Computed values

With PBE+D3(BJ), we obtain for an atomically thin sheet of cadmium chloride (CdCl₂) an ionization potential of 8.0 eV.

With DFT-PBEsol, we obtain for scandium aluminum carbide (ScAl₃C₃) in P6₃/mmc a volume of 12 Å³/atom. In the lab, it shows a volume of 11.68 Å³/atom (diffraction).

With B3LYP, we obtain for CuCNTe in R3m a calculated band gap of 2.7 eV.

Calculations on yttrium scandium indium nitride (Y₂Sc₂InN₅) in R3m with DFT-PBE yield a formation energy of -1.4 eV/atom.

Calculations on TiAgCoAl intermetallic in Pmmm with DFT-PBEsol yield a volume of 14 Å³/atom.

With PET-OMat-S (machine-learned potential), we obtain for SRO (SrRuO₃) in Cmcm (5 GPa) a volume of 12 Å³/atom. In experiments on SrRuO3 (Pnma) at ambient pressure, the volume is 12.08 Å³/atom (diffraction).

Calculations on In₃PAsBi in Pm with PW91 yield a volume of 32 Å³/atom.

With revPBE, we obtain for L10 FeNi (+2% uniaxial strain parallel to [001]) a density of states within about 0.2 eV of the Fermi level of 0.650 states/eV per atom, a mean Fermi velocity of 4.633 10⁵ m/s, a spin polarisation near the Fermi level of -49.66 %, a largest spin moment on one atom of 2.694 μB, an energy relative to the unstrained cell of 2.790 meV/atom and a uniaxial stress, positive in tension of 4.138 GPa. Experimentally, unstrained FeNi (alloy, Fm-3m) has an ordered moment of 2.6 μB (for Fe, neutron diffuse scattering).

Calculations on H₂NiO₂ in P3̄m1 with rVV10 yield an elastic constant C44 of 33.74 GPa, a largest spin moment on one atom of 1.612 μB and a Poisson's ratio (Hill average) of 0.250. Measurements on it find an ordered moment of 2 μB (beta, brucite type, powder, for Ni, neutron diffraction).

Calculations on barium aluminum zirconium oxide (BaAl₂ZrO₆) in R32 (4 GPa) with RPBE yield a volume of 11 Å³/atom.

Calculations on MoTiS₃Te in P3m1 (at the lattice parameters of ZrMoS₃Te) with DFT-PBEsol yield a density of states within about 0.2 eV of the Fermi level of 0.560 states/eV per atom.

Calculations on Cs4BiTaCl12 in R-3m (-0.5% biaxial strain in the (0001) plane) with PW91 (remark: doubtful) yield an electron effective mass of 4.62 m_e.

Calculations on infinite-layer CuCaO₂ with WC yield an elastic constant C13 of 35.65 GPa, an elastic constant C33 of 193.4 GPa, an elastic constant C44 of 43.79 GPa, a Poisson's ratio (Hill average) of 0.267, a longitudinal speed of sound in a polycrystal of 6.973 km/s and a transverse speed of sound in a polycrystal of 3.932 km/s.

With DFT-PBE, we obtain for a sheet of BiInSb4Te9 (-1.6% biaxial strain in its plane) an electron effective mass of 0.48 m_e.

Calculations on AlBNSb in P-6m2 with PET-MAD-S 1.6+D3(BJ) (machine-learned potential) (remark: without LO-TO splitting) yield a highest zone-center phonon of 947 cm-1.

Calculations on barium titanium vanadium sulfide (Ba₂TiVS₆) in P3̄m1 (+1.5% equibiaxial strain in (0001)) with optB88-vdW (remark: doubtful) yield a density of states within about 0.2 eV of the Fermi level of 0.292 states/eV per atom.

Calculations on tetragonal potassium niobate with DFT (LDA) yield a lattice constant a of 3.947 Å, a lattice constant c of 3.993 Å, a density of 4.805 g/cm³, a mean distance to the nearest neighbour of 2.095 Å, a shortest distance from Nb to its first shell of neighbours of 1.883 Å and a longest distance from Nb to its first shell of neighbours of 2.110 Å. Experimentally, it has a = 3.997, c = 4.064 Å (tetragonal, phase above 224 C). Experimentally, KNbO3 (orthorhombic, Amm2) has a density of 4.617 g/cm³.

With DFT-PBE, we obtain for beta-silicon carbide (-3% equibiaxial strain in (111)) a hole mass (harmonic mean over directions) of 0.522 m_e, an energy relative to the unstrained cell of 36.83 meV/atom and a mean in-plane stress, positive in tension of -19.57 GPa. In experiments on unstrained SiC (3C, F-43m), the hole mass is 0.45 m_e.

With DFT-PBEsol, we obtain for InBP2 in P-4m2 a formation energy of 0.1 eV/atom.

With PET-OMat-S (machine-learned potential), we obtain for Ti2Ni in I4/mcm a volume of 15 Å³/atom. In experiments on Ti2Ni (Fd-3m), the volume is 15.11 Å³/atom (diffraction).

With WC, we obtain for barium-I a volume of 58 Å³/atom. Experiment gives Ba (Im-3m) a volume of 63.44 Å³/atom (300 K, diffraction).

Calculations on tetragonal BaTiO3 in P4mm (-2% uniaxial strain along [100]) with SevenNet-l3i5 (machine-learned potential) (remark: without LO-TO splitting) yield a highest zone-center phonon of 581 cm-1. Experimentally, unstrained BaTiO3 (tetragonal perovskite, P4mm) has a highest zone-centre phonon of 520 cm⁻¹ (powder, 300 K, Raman spectroscopy).

Calculations on Pb5SSeTe3 in I4mm (+1.6% uniaxial strain along [001]) with PET-MAD-S 1.6 (machine-learned potential) yield a volume of 33 Å³/atom.

Calculations on lithium nickel oxide (LiNiO₂) in Imma with DFT-PBE yield a volume of 8 Å³/atom.

Calculations on boron nitride (BN) in Fmm2 (-1.2% equibiaxial strain in (010)) with r2SCAN+rVV10 yield a calculated band gap of 3.9 eV. In the lab, unstrained BN (hexagonal, P63/mmc) shows a band gap of 5.96 eV (quasi-direct).

With DFT-PBEsol, we obtain for AuPd₄In₃ intermetallic in P6̄m2 (5 GPa) a density of states within about 0.2 eV of the Fermi level of 0.651 states/eV per atom.

Calculations on Mo₂NbCN₂ in P3m1 (sheared by +1.5% between the [0001] and [112̄0] axes) with MACE-MPA-0 (machine-learned potential) yield an energy relative to the unstrained cell of 0.677 meV/atom and a shear stress of 1.381 GPa.

Calculations on TiAl3-type InPd₃ in I4/mmm (initialized in form 2 of I4/mmm) with revPBE yield a volume of 17 Å³/atom.

Calculations on Ti₂FeS₃Se in Cm with DFT-PBE yield a density of states within about 0.2 eV of the Fermi level of 0.556 states/eV per atom.

With PET-OMat-S (machine-learned potential), we obtain for strontium vanadium phosphide (SrVP₂) in I4/mmm a formation energy of -0.8 eV/atom.

With PBE0@PBE, we obtain for reidite (zirconium silicate) a calculated smallest direct gap of 7.170 eV.

Calculations on gold zinc tin selenide (Au₂ZnSnSe₄) in Ama2 with DFT-PBEsol yield a volume of 26 Å³/atom.